DFT results

compound  space group  system  functional  remark  result  experimental value
LiMgN  Pnma  (001) surface, 10.0 Å film  DFT (PBEsol)  -  surface energy 1.84 J/m²  -
iron monoaluminide (FeAl)  Pm-3m  (110) surface plane, 4.1 Å film  DFT (PBEsol)  -  density of states within about 0.2 eV of the Fermi level 0.939 states/eV per atom; spin polarisation near the Fermi level -50.57 %; largest spin moment on one atom 2.348 μB  -
In4Te2SeS  Pm  -  HSE06@PBE  -  computed band gap 0.78 eV  -
RbKTc2O8  I-4  -  DFT (PBEsol)  -  electron effective mass 2.43 electron masses  -
chalcopyrite silver gallium ditelluride  -  -  DFT (PBEsol)  -  volume 29.8 Å³ per atom  volume 29.51 Å³/atom (diffraction)
HgZn3S2Se2  Cm  -  DFT-LDA  -  computed widest gap near the Fermi level 0.514 eV; computed gap between filled and empty levels 0.514 eV  -
PbMgSe2  R-3m  -  HSE06@PBE  -  computed smallest direct gap 1.433 eV  -
TaTiSi2  -  (100) film, about 10 Å thick (on the ordered crystal's own axes), with W for the outermost Ti  DFT (PBE)  doubtful  density of states within about 0.2 eV of the Fermi level 0.685 states/eV per atom  -
NaLiTaNbO6  C2  -  PW91  -  computed band gap 3.85 eV  -
rock-salt YbS  Fm-3m  (001) surface, 14.1 Å film  HSEsol  4f levels left out  computed band gap 2.78 eV  bulk YbS (Fm-3m): band gap 1.0 eV (approximate value)
In2AlP3(11-20) surface  P3m1  6.2 Å film  HSE06 hybrid DFT  -  computed smallest direct gap 1.501 eV  -
W2CoAl5  P4/mmm  Ga dopant on an Al site (Ga_Al) (next to 8 Al and 4 W), 1 in 20  DFT (PBEsol)  -  lattice constant a 3.734 Å; lattice constant c 8.189 Å; mean distance from the doped site to its 12 nearest neighbours 2.778 Å; change in volume per atom 0.073 %  -
ordered W0.75Mo0.25S2  Pmm2  P dopant on a S site (P_S) (site 2 of 4), 1 in 16  SevenNet-0+D3(BJ) (machine-learned potential)  -  substitution energy 1.03 eV  -
WSSe  P-3m1  -  PBE+D3(BJ)  -  volume 18.6 Å³ per atom  -
6H-cadmium diiodide  P-3m1  ultrathin sheet, 2 layers  r2SCAN+rVV10  -  ionization energy 6.59 eV  -
HfTa2C3(010) surface  Immm  9.0 Å film  r2SCAN meta-GGA  -  density of states within about 0.2 eV of the Fermi level 0.192 states/eV per atom  -
NaSb2  Fd-3m  neutral Na on the Sb site (Na_Sb), 48-atom cell  r2SCAN meta-GGA  doubtful  density of states within about 0.4 eV of the Fermi level 0.212 states/eV per atom  -
Mo2Co  I4/mcm  (101) surface, 9.2 Å film  DFT (PBEsol)  -  work function 4.61 eV  -
ordered Mg0.5Zn0.5Se  P3m1  -  DFT (PBEsol)  -  computed widest gap near the Fermi level 1.662 eV; computed gap between filled and empty levels 1.662 eV  -
GeSi2C2Sn  I-4m2  -  PET-OMAD-S (machine-learned potential)  -  formation energy 0.40 eV per atom  -
ordered NiGe0.5Si0.5(010) surface  P21/m  6.9 Å film  DFT (PBE)  -  mean distance to the nearest neighbour 2.287 Å; distance between the film's outermost nuclei 5.369 Å; shortest distance between two atoms 2.258 Å  -
CrW3  Fm-3m  -  DFT (PBE)  -  density 16.60 g/cm³; mean distance to the nearest neighbour 2.696 Å; lattice constant a 6.227 Å; mean distance from Cr to its 8 nearest neighbours 2.696 Å; mean distance from W to its 8 nearest neighbours 2.696 Å  -
Zr3C2N(10-10) surface  P-31m  14.6 Å film  DFT (PBEsol)  -  work function 3.31 eV  -
YCu2(100) surface  Imma  4.2 Å film  MACE-MPA-0 (machine-learned potential)  -  surface energy 1.23 J/m²  -